{"compound": "Li2ZrCl6", "space_group": "R-3, No. 148", "method": "optB88-vdW", "remark": "without LO-TO splitting", "highest zone-center phonon [cm-1]": 342}
{"compound": "alpha-SnS", "space_group": "Pnma", "system": "+3% biaxial strain in the (100) plane", "observed": "unstrained SnS (Pnma): volume 24.31 Å³/atom (diffraction)", "method": "PET-OMat-S (machine-learned potential)", "volume [Å³/atom]": 26.7}
{"compound": "YRh2B2C", "space_group": "I4/mmm, No. 139", "method": "DFT-r2SCAN", "density of states within about 0.2 eV of the Fermi level [states/eV per atom]": 0.321, "Drude plasma energy (mean over directions) [eV]": 4.660, "Drude plasma energy (in the basal plane) [eV]": 4.801, "Drude plasma energy (along c) [eV]": 4.363, "resistivity times mean free path, ρλ (mean over directions) [10⁻¹⁶ Ω m²]": 13.59, "resistivity times mean free path, ρλ (in the basal plane) [10⁻¹⁶ Ω m²]": 12.91}
{"compound": "Mo6GaSb", "space_group": "Pm-3, No. 200", "method": "DFT-r2SCAN", "density [g/cm³]": 10.09, "mean distance to the nearest neighbour [Å]": 2.541, "lattice constant a [Å]": 5.017, "mean distance from the Mo site to its 14 nearest neighbours [Å]": 2.915}
{"compound": "Sr2Mg2SeS3", "space_group": "Pmm2, No. 25", "method": "DFT-PBEsol", "mean electronic relative permittivity": 5.252, "long-wavelength refractive index (mean over directions)": 2.292}
{"compound": "Ti4Mg3", "space_group": "P6/mmm, No. 191", "method": "DFT (LDA)", "formation energy [eV/atom]": 0.33}
{"compound": "Y3AgZn2", "space_group": "P4/mmm, No. 123", "method": "AM05", "density of states within about 0.2 eV of the Fermi level [states/eV per atom]": 0.961}
{"compound": "YRh3B2", "space_group": "P6/mmm, No. 191", "method": "DFT-HSE06", "volume [Å³/atom]": 12.9}
{"compound": "defect stannite ZnIn2Se4", "space_group": "I-42m", "method": "DFT-PBEsol", "lowest optical phonon at the zone centre (negative if imaginary) [cm⁻¹]": 62.48, "mean lattice thermal conductivity at 300 K [W/(m K)]": 4.633, "lattice thermal conductivity across the c axis at 300 K [W/(m K)]": 4.609, "lattice thermal conductivity along the c axis at 300 K [W/(m K)]": 4.682, "mean lattice thermal conductivity at 300 K with a single isotope of each element [W/(m K)]": 4.711}
{"compound": "BaCaAu2Bi2", "space_group": "P-3m1, No. 164", "system": "cell parameters taken from BaCaAu2Sb2", "method": "PET-MAD-S 1.6 (machine-learned potential)", "remark": "without LO-TO splitting", "highest zone-center phonon [cm-1]": 180}
{"compound": "perovskite KZnF3", "space_group": "Pm-3m, No. 221", "system": "P = 10 GPa", "method": "HISS", "calculated band gap [eV]": 7.78}
{"compound": "Cs5HBrF3", "space_group": "Cm, No. 8", "method": "DFT-r2SCAN", "formation energy [eV/atom]": -2.15}
{"compound": "YScSbAsO8", "space_group": "I-4m2, No. 119", "method": "mBJ", "electron effective mass [m_e]": 0.96}
{"compound": "Zn2HfSnO6", "space_group": "R3", "method": "DFT-HSE06", "energy of mixing from ZnSnO3 and ZnHfO3 in the R-3 structure [meV/atom]": 19.53}
{"compound": "Ta2O5", "space_group": "Cmmm, No. 65", "system": "ε_biax = +2% in the (001) plane", "method": "DFT-PBEsol", "lowest optical phonon at the zone centre (negative if imaginary) [cm⁻¹]": -89.66}
{"compound": "WC-type VN", "space_group": "P-6m2, No. 187", "observed": "VN (Fm-3m): volume 8.77 Å³/atom (diffraction)", "method": "DFT (LDA)", "volume [Å³/atom]": 8.2}